When orthorhombic IrMoO<sub>5</sub> (space group Amm2) (+2.4% isotropic strain within the (001) plane) is calculated with DFT-r2SCAN, the unit-cell edge length a is 3.853 Å, the unit-cell edge length b is 4.016 Å, the lattice parameter c is 12.27 Å, the volumetric mass density is 6.439 g/cm³, the nearest-neighbor distance averaged over all atoms is 1.913 Å and the minimum first-shell distance around Ir is 1.926 Å. We ran DFT-PBEsol on Ni (space group Fm-3m) (-0.75% biaxial strain in the (111) plane) and found that its unit-cell edge length a is 3.450 Å, its volumetric mass density is 9.498 g/cm³, its nearest-neighbor distance averaged over all atoms is 2.429 Å, its minimum first-shell distance around Ni is 2.429 Å, its distance from Ni to its farthest first-shell neighbor is 2.449 Å and its strain along the (111) plane normal is 0.474 %. When unstrained Ni (Fm-3m) is measured, a = 3.516 Å (X-ray diffraction). When unstrained Ni (fcc, Fm-3m) is measured, the density is 8.91 g/cm³ (298 K). When tetragonal BaTiO<sub>3</sub> (space group P4mm) (ε_[110] = +2.4%, uniaxial) is calculated with DFT-PBEsol, the unit-cell edge length a is 4.012 Å, the lattice parameter c is 4.016 Å, the volumetric mass density is 5.993 g/cm³, the nearest-neighbor distance averaged over all atoms is 2.102 Å, the minimum first-shell distance around Ba is 2.796 Å and the distance from Ba to its farthest first-shell neighbor is 2.881 Å. Experiment gives unstrained BaTiO3 (P4mm) a density of 6.08 g/cm³. Experiment gives unstrained BaTiO3 (tetragonal perovskite, P4mm) a = 3.994 Å (300 K, powder XRD). When B2 MgAg (at 4 GPa) is calculated with DFT-PBEsol, the unit-cell edge length a is 3.230 Å, the volumetric mass density is 6.516 g/cm³, the nearest-neighbor distance averaged over all atoms is 2.797 Å, the minimum first-shell distance around Ag is 2.797 Å, the distance from Ag to its farthest first-shell neighbor is 2.797 Å and the relative volume change is -4.727 %. As measured, MgAg (beta', Pm-3m) at ambient pressure has a density of 6.033 g/cm³ (single crystal, 300 K). As measured, MgAg (Pm-3m) at ambient pressure has a = 3.23 Å (diffraction). We ran DFT-r2SCAN on trigonal Au<sub>5</sub>Pd<sub>3</sub>Sn<sub>8</sub> (space group P-3m1) (-0.75% isotropic strain within the (0001) plane) and found that its unit-cell edge length a is 4.187 Å, its lattice parameter c is 22.75 Å, its volumetric mass density is 10.84 g/cm³, its nearest-neighbor distance averaged over all atoms is 2.782 Å, its minimum first-shell distance around Au is 2.809 Å and its distance from Au to its farthest first-shell neighbor is 2.927 Å. We ran DFT-PBEsol on orthorhombic Ga<sub>2</sub>AlN<sub>3</sub> (space group Immm) (ε_[100] = -3%, uniaxial) and found that its unit-cell edge length a is 2.859 Å, its unit-cell edge length b is 4.230 Å, its lattice parameter c is 8.822 Å, its volumetric mass density is 6.489 g/cm³, its nearest-neighbor distance averaged over all atoms is 2.035 Å and its minimum first-shell distance around N is 2.015 Å. We ran DFT-PBE on α-Ta<sub>2</sub>C (space group P-3m1) (at 20 GPa) and found that its unit-cell edge length a is 3.054 Å, its lattice parameter c is 4.857 Å, its volumetric mass density is 15.83 g/cm³, its nearest-neighbor distance averaged over all atoms is 2.158 Å, its minimum first-shell distance around Ta is 2.158 Å and its distance from Ta to its farthest first-shell neighbor is 2.158 Å. When Ta2C (P-3m1) at ambient pressure is measured, the density is 15.1 g/cm³ (298 K). When Ta2C (hexagonal, P-3m1) at ambient pressure is measured, a = 3.1, c = 4.93 Å. When hexagonal CrMn<sub>4</sub>In (space group P6<sub>3</sub>mc) is calculated with DFT-PBE, the unit-cell edge length a is 4.730 Å and the lattice parameter c is 7.915 Å. When tetragonal ordered Sr<sub>0.5</sub>Ca<sub>0.5</sub>RuO<sub>3</sub> (space group P4/mmm) (at 8 GPa) is calculated with DFT-PBEsol, the unit-cell edge length a is 3.841 Å, the lattice parameter c is 7.677 Å, the volumetric mass density is 6.244 g/cm³, the nearest-neighbor distance averaged over all atoms is 2.073 Å, the minimum first-shell distance around O is 1.906 Å and the distance from O to its farthest first-shell neighbor is 1.932 Å. When monoclinic Hf<sub>3</sub>Ti<sub>2</sub>MoN<sub>6</sub> (space group Pm) is calculated with DFT-PBEsol, the unit-cell edge length a is 5.393 Å, the unit-cell edge length b is 3.098 Å, the lattice parameter c is 7.508 Å, the volumetric mass density is 10.74 g/cm³, the nearest-neighbor distance averaged over all atoms is 2.132 Å and the lattice parameter β (conventional cell) is 90.14 °. We ran PBE+D3(BJ) on trigonal HfSnS<sub>4</sub> (space group P-3m1) and found that its unit-cell edge length a is 3.636 Å, its lattice parameter c is 11.59 Å, its volumetric mass density is 5.321 g/cm³, its nearest-neighbor distance averaged over all atoms is 2.561 Å, its minimum first-shell distance around Sn is 2.574 Å and its distance from Sn to its farthest first-shell neighbor is 2.574 Å. We ran DFT-PBEsol on tetragonal ordered Sn<sub>0.1</sub>Si<sub>0.4</sub>Ge<sub>0.5</sub> (space group I-4m2) (ε_[110] = +1%, uniaxial) and found that its unit-cell edge length a is 4.009 Å, its lattice parameter c is 28.18 Å, its volumetric mass density is 4.359 g/cm³, its nearest-neighbor distance averaged over all atoms is 2.433 Å, its minimum first-shell distance around Sn is 2.585 Å and its distance from Sn to its farthest first-shell neighbor is 2.585 Å. We ran DFT-r2SCAN on monoclinic ordered Zr<sub>0.5</sub>Ti<sub>0.5</sub>Ge<sub>0.75</sub>Si<sub>1.25</sub> (space group C2) and found that its unit-cell edge length a is 8.857 Å, its unit-cell edge length b is 8.629 Å, its lattice parameter c is 5.021 Å, its volumetric mass density is 5.509 g/cm³, its nearest-neighbor distance averaged over all atoms is 2.619 Å and its lattice parameter β (conventional cell) is 90.06 °. When tetragonal ordered In<sub>0.5</sub>Ga<sub>0.5</sub>N (space group P-4m2) (ε_[110] = +3%, uniaxial) is calculated with DFT-PBEsol, the unit-cell edge length a is 3.372 Å, the lattice parameter c is 4.736 Å, the volumetric mass density is 6.562 g/cm³, the nearest-neighbor distance averaged over all atoms is 2.022 Å, the minimum first-shell distance around N is 1.981 Å and the distance from N to its farthest first-shell neighbor is 2.146 Å. We ran DFT-PBEsol on rhombohedral Ta<sub>5</sub>CN<sub>4</sub> (space group R-3m) (at 3 GPa) and found that its unit-cell edge length a is 3.103 Å, its lattice parameter c is 37.88 Å, its volumetric mass density is 15.34 g/cm³ and its nearest-neighbor distance averaged over all atoms is 2.177 Å. We ran DFT-PBEsol on rhombohedral ordered AlP<sub>0.5</sub>Sb<sub>0.5</sub> (space group R-3m) and found that its unit-cell edge length a is 3.669 Å, its lattice parameter c is 19.85 Å, its volumetric mass density is 4.449 g/cm³ and its nearest-neighbor distance averaged over all atoms is 2.611 Å. When TiMoPt2Ni2 (space group C2/m) (-1% biaxial strain in the (001) plane) is calculated with DFT-PBE, the unit-cell edge length a is 8.702 Å, the unit-cell edge length b is 2.733 Å, the lattice parameter c is 7.673 Å, the volumetric mass density is 12.93 g/cm³, the nearest-neighbor distance averaged over all atoms is 2.632 Å and the minimum first-shell distance around Ti is 2.687 Å. We ran DFT-PBE on trigonal Ta<sub>2</sub>Nb<sub>2</sub>CN<sub>3</sub> (space group P3m1) (+0.5% isotropic strain within the (0001) plane) and found that its unit-cell edge length a is 3.021 Å, its lattice parameter c is 11.06 Å, its volumetric mass density is 11.43 g/cm³, its nearest-neighbor distance averaged over all atoms is 2.206 Å, its minimum first-shell distance around Ta is 2.196 Å and its distance from Ta to its farthest first-shell neighbor is 2.263 Å. When rhombohedral LaBi<sub>2</sub>FeO<sub>6</sub> (space group R3) (at 20 GPa) is calculated with DFT-PBEsol, the unit-cell edge length a is 5.786 Å, the lattice parameter c is 12.96 Å, the volumetric mass density is 9.392 g/cm³ and the nearest-neighbor distance averaged over all atoms is 2.062 Å. When rhombohedral GeGa<sub>2</sub>Te<sub>4</sub> (space group R-3m) is calculated with r²SCAN+D3(BJ), the unit-cell edge length a is 3.936 Å, the volumetric mass density is 6.294 g/cm³, the nearest-neighbor distance averaged over all atoms is 2.741 Å, the minimum first-shell distance around Ge is 2.823 Å and the distance from Ge to its farthest first-shell neighbor is 2.823 Å. When Hf3Zr3SiC2N3 (space group Cm) (+1.6% biaxial strain in the (001) plane) is calculated with DFT-PBEsol, the unit-cell edge length a is 5.882 Å, the unit-cell edge length b is 10.17 Å, the lattice parameter c is 5.702 Å, the volumetric mass density is 9.373 g/cm³, the nearest-neighbor distance averaged over all atoms is 2.254 Å and the minimum first-shell distance around C is 2.304 Å. When orthorhombic MgZnSiO<sub>4</sub> (space group Imma) (ε_[001] = -1.2%, uniaxial) is calculated with DFT-PBEsol, the unit-cell edge length a is 5.723 Å, the unit-cell edge length b is 5.812 Å, the lattice parameter c is 8.015 Å, the volumetric mass density is 4.529 g/cm³, the nearest-neighbor distance averaged over all atoms is 1.779 Å and the minimum first-shell distance around O is 1.668 Å. When a nanosheet of HfSSe is calculated with DFT (LDA), the unit-cell edge length a is 3.619 Å, the nearest-neighbor distance averaged over all atoms is 2.551 Å and the thickness d from the bottommost to the topmost atom is 2.996 Å. We ran PBE+U on NaFeSn2F11 (space group C2/m) and found that its unit-cell edge length a is 9.155 Å, its unit-cell edge length b is 6.796 Å, its lattice parameter c is 7.835 Å and its lattice parameter β (conventional cell) is 115.8 °.